Simulation summary

Within PBEsol, Al6CuLa (P4/mmm, no. 123) is found to have a minimum optical phonon frequency ω_min at the Γ point (imaginary modes negative) of 77.19 cm⁻¹, a phonon resistivity ρph perpendicular to c at T = 300 K of 19.94 micro-ohm cm, a c-axis ρe-ph at 300 K of 34.27 micro-ohm cm, a λep of 0.283 and an electronic MFP λe (T = 300 K) of 10.79 nm.
Ni4AgAl5 (P4/mmm) was studied in LDA (VWN), where its electronic DOS in a window of about ±0.2 eV centered on the Fermi energy equals 0.359 states/eV per atom.
ZnAuZr (I4mm, no. 107) was studied in PBEsol, where its electronic DOS in a window of about ±0.2 eV centered on the Fermi energy equals 0.823 states/eV per atom, its mean Fermi speed equals 4.285 10⁵ m/s, its arithmetic mean of the Voigt and Reuss shear moduli equals 35.19 GPa, its E_Hill equals 97.10 GPa, its C11 equals 143.7 GPa and its C12 equals 130.1 GPa.
As measured, unstrained Mg2CaSb2 (P-3m1) has a volume of 28.51 Å³/atom (diffraction). Within LDA, Mg2CaSb2 (P-3m1, no. 164) (+1% (0001) biaxial strain) is found to have a volume of 27.0 Å3/atom.
Te5Se3O18 (R3, no. 146) was studied in PBE0 (remark: doubtful: it includes the strain energy of another functional's geometry), where its mixing enthalpy with respect to R-3 Te4O9 and R-3 Se4O9 equals -30.83 meV/atom.
Within PBEsol, Pd2MgCaSi2 (P-3m1, no. 164) is found to have a C33 of 107.6 GPa, a C44 of 31.09 GPa, a direction-averaged Drude plasma frequency of 5.674 eV, a free-carrier plasma energy in the ab plane of 6.656 eV, an unscreened plasma frequency along c of 2.826 eV and a ⟨ρλ⟩ (orientational average) of 11.50 10⁻¹⁶ Ω m².
Ag3Ca2 (Immm, no. 71) (lattice parameters set to Ca2Pd3 values) was studied in BEEF-vdW, where its electronic DOS in a window of about ±0.2 eV centered on the Fermi energy equals 0.536 states/eV per atom.
MgBeGe2As4 (I-4) was studied in MACE-MPA-0 (machine-learned potential), where its volume equals 22.9 Å3/atom.
Cu2Nb (I4/mmm, no. 139) was studied in PBEsol (remark: doubtful), where its mean Fermi speed equals 5.145 10⁵ m/s.
W2Si3C5 (R3m) was studied in PET-OMAD-S (machine-learned potential), where its E_form equals 0.12 eV atom⁻¹.
As measured, FeLuO3 (orthoferrite, Pnma) has a saturation moment per atom of 0.0108 μB (in a saturating field, weak ferromagnetic moment of canted antiferromagnet). FeLuO3 (R-3c, no. 167) was studied in PBEsol+SOC, where its net magnetization equals 0.67 μB per atom.
Within r²SCAN, WPtCaO6 (P312, no. 149) (remark: without LO-TO splitting) is found to have a maximum zone-center phonon frequency (no LO-TO splitting) of 767 cm⁻¹.
GaKSe2 (C2/c, no. 15) (+0.8% (001) biaxial strain) was studied in r²SCAN, where its lattice parameter a equals 8.507 angstrom, its unit-cell edge length b equals 10.80 angstrom, its unit-cell edge length c equals 6.294 angstrom, its density equals 3.606 g cm⁻³, its ⟨dNN⟩ equals 2.649 angstrom and its smallest first-neighbour distance of potassium equals 3.322 angstrom.
Within r²SCAN, TiCu4Te4 (I-42m, no. 121) (at p = 2 GPa) is found to have a minimum optical phonon frequency ω_min at the Γ point (imaginary modes negative) of 62.42 cm⁻¹, an average ε∞ of 12.23 and a n_avg (long-wavelength limit, mean over directions) of 3.497.
CdZrCu4 (F-43m) was studied in PET-OMat-S (machine-learned potential), where its minimum optical phonon frequency ω_min at the Γ point (imaginary modes negative) equals 105.4 cm⁻¹.
MgAgGaTe3 (Cm) was studied in optPBE-vdW, where its arithmetic mean of the Voigt and Reuss shear moduli equals 12.78 GPa, its E_Hill equals 34.35 GPa, its Hill-averaged Poisson ratio equals 0.344, its longitudinal acoustic velocity (polycrystalline average) equals 3.312 km s⁻¹, its transverse elastic wave velocity in the polycrystal equals 1.615 km s⁻¹ and its θD from the mean sound velocity equals 168.3 K.